Computed values

[DFT (PBEsol)] LaRu2Al2B in P4/mmm: unit cell dimension a = 4.185 angstrom, lattice parameter c = 5.623 angstrom; vs observed: a = 4.21, c = 5.661 Å (295 K, diffraction)
[DFT (PBEsol)] GaAlB2N4 in P3m1: unit cell dimension a = 2.862 angstrom, lattice parameter c = 9.453 angstrom
[DFT (PBE)] Al₂MnMo₃(1 1 0) surface in P4mm, 8.7 Å film (remark: doubtful): calculated energy gap = 0.00 eV
[GW (G0W0@PBEsol)] ZrHfO₄ in I4₁/a: calculated energy gap = 5.98 eV
[DFT (PBE)] Al₂GaPAs₂(112̄0) surface in P3m1, 4.0 Å film: ionization energy = 5.57 eV
[r2SCAN meta-GGA] CaSiGe(112̄0) surface in R3m, 9.7 Å film: E_surf = 1.02 J m⁻²
[PET-OMat-S (machine-learned potential)] WN₂ in P6₃/mmc: V/N = 9.7 Å³ per atom; vs observed: WN2 (R-3m): volume = 13.18 Å³/atom (diffraction)
[DFT (PBEsol)] PaC₂(0 0 1) surface in I4/mmm, 9.1 Å film: density of states within about 0.2 eV of the Fermi energy = 0.785 states/eV per atom
[DFT-LDA] SnGe in F-43m: density of states within about 0.4 eV of the Fermi energy = 0.055 states/eV per atom, shear modulus (VRH average) = 32.68 GPa, VRH-averaged elastic modulus E = 81.94 GPa, Poisson's ratio (Hill) = 0.254, longitudinal sound velocity v_l (polycrystalline) = 4.199 km s⁻¹, aggregate shear-wave velocity V_S = 2.412 km s⁻¹
[DFT (PBEsol)] Pt9GaSn2 in P-3m1: formation energy = -0.42 eV per atom
[DFT (PBEsol)] PtRu(112̄0) surface in P6̄m2, 5.5 Å film: density of states within about 0.2 eV of the Fermi energy = 1.684 states/eV per atom
[PBE0@PBE] HgCd₂STe₂(0 1 0) surface in Imm2, 4.5 Å film: ionization energy = 6.07 eV
[PBE+D3(BJ)] Mo2S3Se in P21/m, sheet, 2 layers: average nearest-neighbour interatomic distance = 2.421 angstrom, out-of-plane distance between the outermost atoms = 9.453 angstrom, average interlayer spacing = 6.260 angstrom
[SevenNet-0 (machine-learned potential)] Zn₃Hg₂S₂Se₃ in Cm, Ga substituting for Hg (next to 3 S and 1 Se), 1 in 6: substitutional energy = -1.15 eV
[DFT (PBEsol)] Li4SrSe2I2 in P4/mmm: unit cell dimension a = 4.686 angstrom, lattice parameter c = 11.26 angstrom
[GFN1-xTB (tight binding)] Ti₃CN₂ in P3̄m1: shear modulus (VRH average) = 113.8 GPa, VRH-averaged elastic modulus E = 295.9 GPa, stiffness matrix element C11 = 403.5 GPa, stiffness matrix element C12 = 169.1 GPa, stiffness matrix element C13 = 166.8 GPa, stiffness matrix element C33 = 403.8 GPa
[DFT (PBE)] Cr2SeTe in P4mm: density of states within about 0.2 eV of the Fermi energy = 0.795 states/eV per atom, average v_F = 2.178 10⁵ m/s, spin polarisation of the electronic states near the Fermi level = 42.83 %, largest on-site spin moment = 0.282 μB
[DFT (PBEsol)] BiSn₃Ni₃(0 1 0) surface in Cm, 10.2 Å film: vacuum work function = 4.47 eV
[AM05] W₂Ta, slab model of the (001) surface, about 14 Å thick ({110} on the underlying cubic axes), with Mo for the outermost W: density of states within about 0.2 eV of the Fermi energy = 0.610 states/eV per atom
[revPBE+D3(BJ)] Bi₂Cl₃I₃, nanosheet (remark: doubtful): ionization energy = 6.71 eV
[EAM (force field)] Pt in Fm-3m: V/N = 15.1 Å³ per atom; vs observed: volume = 15.08 Å³/atom (diffraction)
[PBE0@PBE] SbBr₃ in R3̄, nanosheet, 1 layer: electron affinity = 3.25 eV
[DFT (PBE)] Ni2Cu5 in C2/m, (100) surface, 7.9 Å film (remark: doubtful): density of states within about 0.2 eV of the Fermi energy = 0.715 states/eV per atom
[DFT (PBEsol)] Ba2N in R-3m, (11-20) surface, 3.9 Å film: average nearest-neighbour interatomic distance = 2.479 angstrom, film thickness measured between the outermost atomic centers = 2.352 angstrom, shortest interatomic distance = 2.479 angstrom